Calculated properties

Compound & Space group & System & measured & Functional & Volume [Å³/atom] \\
\hline
wurtzite AlAs & P63mc & - & AlAs (F-43m): volume 22.67 Å³/atom (diffraction) & PBE & 23.6 \\
monoclinic SnGeSiN4 & Pm & -2% equibiaxial strain in (001) & - & PET-OMAD-S (machine-learned potential) & 12.7 \\
monoclinic W3NbS4Te4 & Pm & - & - & PBE+D3(BJ) & 21.6 \\
W2V2S5Te3 & Cm & +2.4% biaxial strain in the (100) plane & - & r2SCAN+rVV10 & 21.1 \\
TiZrGe2 & Cmmm & at 5 GPa & - & MACE-MPA-0 (machine-learned potential) & 17.0 \\
rhombohedral PtSiCSn & R3m & - & - & rev-vdW-DF2 & 15.4 \\
orthorhombic RuSe2 & Pnnm & uniaxial strain ∥ [010]: -2.4% & unstrained RuSe2 (Pa-3): volume 17.41 Å³/atom (diffraction) & CHGNet 0.3.0 (machine-learned potential) & 19.0 \\
tetragonal Pb2BiNbO6 & P4/mmm & - & - & SevenNet-l3i5 (machine-learned potential) & 15.6 \\
tetragonal BaSnO2S & P4/mmm & - & - & PBE+D3 & 18.9 \\
rhombohedral InBN2 & R3m & - & - & r2SCAN & 10.6 \\
monoclinic MnFe3B4 & Pm & +1% equibiaxial strain in (001) & - & PET-OMat-S (machine-learned potential) & 8.2 \\
monoclinic SnPtS4 & P2/m & +2% equibiaxial strain in (001) & - & PBE+D3(BJ) & 20.7 \\